Within mBEEF, InNbO4 (space group F-43m) is found to have a volume of 29.2 Å^3/atom. When InNbO4 (P2/c) is measured, the volume is 11.96 Å³/atom (diffraction). orthorhombic VMoTa2C4 (space group Pmm2, orthorhombic) was studied in SevenNet-l3i5 (machine-learned potential), where its formation energy per atom equals -0.19 eV/atom. Ti3Nb3Ir2 (space group Pmm2) was studied in GGA-PBEsol, where its bulk modulus equals 213 GPa. Within MS-PBEl, hexagonal V2NP (space group P6_3/mmc, hexagonal) is found to have an electronic density of states near the Fermi level (within about 0.2 eV) of 0.659 states/eV per atom. Within r2SCAN+D3(BJ), tetragonal ordered Hf0.25Ti0.75N (space group I4/mmm, tetragonal) is found to have an electronic density of states near the Fermi level (within about 0.2 eV) of 0.402 states/eV per atom. Al2BPAs2 (space group P3m1) was studied in LDA, where its electron band mass equals 0.17 mₑ. Within LDA, Cd2OSe (space group P3m1) (at 1 GPa) is found to have a softest optical mode frequency at q = 0 (negative if unstable) of 25.14 cm⁻¹. Within GGA-PBEsol, tetragonal CuAg2SbTe4 (space group I-42m, tetragonal) is found to have a formation energy per atom of 0.03 eV/atom. Within HSE06, cubic PdPtMgSi (space group F-43m, cubic) is found to have a softest optical mode frequency at q = 0 (negative if unstable) of 90.88 cm⁻¹. orthorhombic Ga4IrPdLa2 (space group Amm2, orthorhombic) was studied in vdW-DF-cx (remark: doubtful: it includes the strain energy of another functional's geometry), where its formation energy per atom equals -0.74 eV/atom. Within GGA-PBEsol, tetragonal InK5O2S (space group P4/mmm, tetragonal) is found to have a volume of 28.4 Å^3/atom. Within r²SCAN, rhombohedral CaB2ZrO6 (space group R-3c, rhombohedral) is found to have a formation energy per atom of -3.16 eV/atom. rhombohedral Y2OH4 (space group R-3m, rhombohedral) was studied in HSE06, where its bulk modulus equals 110 GPa. Within HSE06, tetragonal ordered Ba0.5Sr1.5Zn (space group P4mm, tetragonal) (ε_[001] = -1%, uniaxial) is found to have a softest optical mode frequency at q = 0 (negative if unstable) of 31.49 cm⁻¹. trigonal ZnMo2 (space group P-3m1, trigonal) was studied in MS2, where its volume equals 14.9 Å^3/atom. Within PET-MAD-S 1.6 (machine-learned potential), rhombohedral BiInRb2Br6 (space group R3, rhombohedral) is found to have a bulk modulus of 14 GPa. rhombohedral Au3RbSi (space group R3m, rhombohedral) ((11-20) in-plane biaxial strain of +1%) was studied in GGA-PBEsol (remark: without LO-TO splitting), where its ω_max(Γ) equals 303 cm⁻¹. Within PBEsol+D3(BJ), monoclinic In2BiGaS6 (space group Cm, monoclinic) is found to have a formation energy per atom of -0.59 eV/atom. cubic InScLuMg (space group F-43m, cubic) was studied in GGA-PBEsol, where its softest optical mode frequency at q = 0 (negative if unstable) equals 123.5 cm⁻¹, its total EPC strength λ equals 0.187 and its average distance an electron travels between collisions at 300 K equals 7.737 nm. Within GGA-PBEsol, BaPbCu4O6 (space group C2/m) is found to have a G_VRH of 40.77 GPa, a Young's modulus (Voigt–Reuss–Hill average) of 107.9 GPa, a largest normal-mode wavenumber at the simulation cell's Brillouin-zone center of 597.8 cm⁻¹, a Poisson's ratio (Hill) of 0.323, a polycrystalline P-wave velocity of 4.776 km s⁻¹ and a polycrystalline shear wave velocity of 2.442 km s⁻¹. rhombohedral SnHfPb2O6 (space group R3, rhombohedral) was studied in MACE-MPA-0 (machine-learned potential) (remark: doubtful: it relaxed to a cell whose proportions differ from the given one's by over 8%; without LO-TO splitting), where its ω_max(Γ) equals 615 cm⁻¹. monoclinic Sn2Cd2AsP2Sb (space group C2, monoclinic) was studied in GGA-PBEsol, where its formation energy per atom equals -0.04 eV/atom. Within MEAM (force field), orthorhombic Ni4Co (space group Immm, orthorhombic) (remark: without LO-TO splitting) is found to have an ω_max(Γ) of 323 cm⁻¹. monoclinic InAgMgTe3 (space group Cm, monoclinic) was studied in HSE03 (remark: without LO-TO splitting), where its ω_max(Γ) equals 256 cm⁻¹. Within PBEsol+U, rhombohedral Y2ZnGeO6 (space group R-3, rhombohedral) is found to have a volume of 11.0 Å^3/atom. Within HSEsol+SOC, tetragonal Ni3Ru3MoTi (space group P4mm, tetragonal) is found to have a calculated VBM–CBM gap of 0.00 eV. In3GaSe4 (space group R3m) (+3% biaxial strain in the (0001) plane, other dimensions held) was studied in r2SCAN+D3(BJ), where its calculated VBM–CBM gap equals 0.38 eV. Within GGA-PBEsol, cubic ordered Hf0.75Zr0.25C (space group Pm-3m, cubic) is found to have a formation energy per atom of -0.99 eV/atom. Within r²SCAN, tetragonal SnTl2ZnP4 (space group I-42m, tetragonal) is found to have a formation energy per atom of -0.05 eV/atom. tetragonal PtAu5 (space group P4/mmm, tetragonal) was studied in HSEsol, where its calculated VBM–CBM gap equals 0.00 eV. trigonal B6P2AsSb3 (space group P3m1, trigonal) was studied in r²SCAN, where its softest optical mode frequency at q = 0 (negative if unstable) equals 65.72 cm⁻¹. orthorhombic ordered GeSe0.25Te0.75 (space group Cmmm, orthorhombic) was studied in GGA-PBEsol, where its softest optical mode frequency at q = 0 (negative if unstable) equals -89.18 cm⁻¹.